TASK run on AgW3O8 in C2/m, #12 finished: density of states within about 0.4 eV of the Fermi level = 0.282 states/eV per atom
DFT-LDA run on ordered SnSe0.5Te0.5, sheet (remark: doubtful: the gap is so narrow that the bands may be crossed or inverted) finished: calculated band gap = 0.12 eV
PET-OMat-S (machine-learned potential) run on InZr6Hf in Amm2, #38 finished: transverse speed of sound in a polycrystal = 2.134 km/s, elastic Debye temperature = 250.6 K
r²SCAN run on Al4Ga3Ba2Ge in P-4m2, #115, +4.5% biaxial strain in the (001) plane finished: volume = 24.1 Å³/atom
HSE run on MgNi6As4 in P-6m2 (remark: doubtful: it includes the strain energy of another functional's geometry) finished: formation energy = -0.38 eV/atom
SevenNet-0+D3(BJ) (machine-learned potential) run on ordered In0.6Al0.4Sb0.6As0.4 in Cm, #8, at 1.5 GPa finished: volume = 28.9 Å³/atom
rev-vdW-DF2 run on Sn2WMoSe8 in P3m1 finished: volume = 22.8 Å³/atom
r²SCAN run on plutonium trichloride, sheet finished: calculated band gap = 0.46 eV
GGA-PBEsol run on corundum-type gallium oxide finished: lattice constant a = 5.006 Å, lattice constant c = 13.46 Å, density = 6.394 g/cm³, mean distance to the nearest neighbour = 1.932 Å, shortest distance from Ga to another atom = 1.932 Å [experiment: a = 4.982, c = 13.433 Å (powder), density 6.46 g/cm³ (α)]
PBEsol+DMFT run on ordered MgFe5As1.5P0.5 in C2, #5 finished: largest lasting moment of a d shell in the paramagnet = 2.016 μB, largest instantaneous moment of a d shell = 2.405 μB
DFT-LDA run on SnAu5Sb in P4/mmm, #123 finished: density of states within about 0.2 eV of the Fermi level = 0.423 states/eV per atom
HSE06+D3 run on Sn6H16O4P2 in P-1, #2, +1.5% biaxial strain in the (100) plane finished: electron effective mass = 0.60 m_e
r2SCAN+rVV10 run on PbZr2B in R-3m, #166, on the lattice of Zr2GaB finished: density of states within about 0.2 eV of the Fermi level = 0.331 states/eV per atom
r²SCAN run on CoFe3Mn in I4mm, #107 (remark: doubtful: the run may have ended in a false, metastable or unconverged electronic or spin state) finished: volume = 11.4 Å³/atom
GFN1-xTB (tight binding) run on Al2GaAs3 in P3m1, #156, +1.2% biaxial strain in the (0001) plane finished: volume = 22.8 Å³/atom
GGA-PBEsol run on magnesium metagermanate in R32, #155 finished: elastic constant C33 = 352.1 GPa, elastic constant C44 = 100.7 GPa, Poisson's ratio (Hill average) = 0.265, longitudinal speed of sound in a polycrystal = 8.023 km/s, transverse speed of sound in a polycrystal = 4.538 km/s, elastic Debye temperature = 704.5 K [experiment: MgGeO3 (ilmenite structure, R-3): longitudinal speed of sound 7.97 km/s (polycrystal), transverse speed of sound 4.21 km/s (polycrystal)]
HSE run on NiAu7 in I4/mmm finished: formation energy = 0.08 eV/atom
vdW-DF3-opt2 run on TiGeO4 in C2/m finished: calculated smallest direct gap = 3.069 eV
rev-vdW-DF2 run on HSbTe2 in C2/m, #12 finished: extinction coefficient at 193 nm = 1.408
SOGGA run on ReHf2S3Se3 in Cm, #8 (remark: doubtful: it includes the strain energy of another functional's geometry) finished: formation energy = -0.98 eV/atom
HSE run on NaIn3P2Te2 in P-4m2 finished: calculated smallest direct gap = 1.361 eV
GAM run on Mn5Te4 in I4/m, spins ferromagnetic finished: calculated band gap = 0.00 eV
r²SCAN run on PbCrF6 in R-3m finished: formation energy = -2.68 eV/atom
r2SCAN+D3(BJ) run on ordered Ga0.875Al0.125Te0.375Se0.625 in P3m1, #156 finished: hole mass (harmonic mean over directions) = 0.317 m_e